Calculated properties

SevenNet-l3i5 (machine-learned potential) run on Ta₅MoN₆ (P3̄1m) (remark: without LO-TO splitting) finished: ω_max(Γ) = 651 cm^-1
DFT (PBEsol) run on IrO₂ (P4₂/mnm), -2% axial strain in the [001] direction (remark: without LO-TO splitting) finished: ω_max(Γ) = 753 cm^-1 [experiment: unstrained IrO2 (rutile, P42/mnm): highest zone-centre phonon 752 cm⁻¹ (Raman scattering)]
DFT (PBEsol) run on Cs2SnF6 (Fm-3m), at 5 GPa (remark: without LO-TO splitting) finished: ω_max(Γ) = 549 cm^-1
MACE-MPA-0 (machine-learned potential) run on NaNbNCl (P6̄m2) (remark: without LO-TO splitting) finished: ω_max(Γ) = 592 cm^-1
DFT (PBE) run on TiNbMo2 (C2/m), +3% shear strain between [001] and [010] (remark: without LO-TO splitting) finished: ω_max(Γ) = 253 cm^-1
DFT (PBEsol) run on L10 FePt, under biaxial strain of +1% in the (001) plane (remark: without LO-TO splitting) finished: ω_max(Γ) = 237 cm^-1
PET-OMat-S (machine-learned potential) run on InGaSb₂ (P3m1), under 1 GPa pressure (remark: without LO-TO splitting) finished: ω_max(Γ) = 196 cm^-1
MACE-MPA-0+D3(BJ) (machine-learned potential) run on α-MgCl2 (R-3m), at 1 GPa (remark: without LO-TO splitting) finished: ω_max(Γ) = 330 cm^-1
DFT (PBEsol) run on L10 FeNi (P4/mmm), -2% axial strain in the [110] direction (remark: without LO-TO splitting) finished: ω_max(Γ) = 302 cm^-1
DFT (PBEsol) run on scheelite-type HfGeO₄ (remark: without LO-TO splitting) finished: ω_max(Γ) = 773 cm^-1
revPBE+D3(BJ) run on zincblende CaS (remark: without LO-TO splitting) finished: ω_max(Γ) = 270 cm^-1 [experiment: CaS (Fm-3m): highest zone-centre phonon 229 cm⁻¹ (single crystal, infrared reflection)]
rigid-ion Morse (force field) run on SnGe₂O₆ (C222) (remark: without LO-TO splitting) finished: ω_max(Γ) = 1036 cm^-1
MACE-MPA-0 (machine-learned potential) run on NaCl-type SnP, -4.5% axial strain along [001] at fixed cross-section (remark: without LO-TO splitting) finished: ω_max(Γ) = 228 cm^-1
DFT (PBEsol) run on Ca₂AuAs (Fm3̄m) (remark: without LO-TO splitting) finished: ω_max(Γ) = 195 cm^-1
DFT (PBE) run on TlAlPAs (P3m1) (remark: without LO-TO splitting) finished: ω_max(Γ) = 360 cm^-1
MACE-MPA-0 (machine-learned potential) run on GaGeSbS₄ (I4̄m2) (remark: without LO-TO splitting) finished: ω_max(Γ) = 230 cm^-1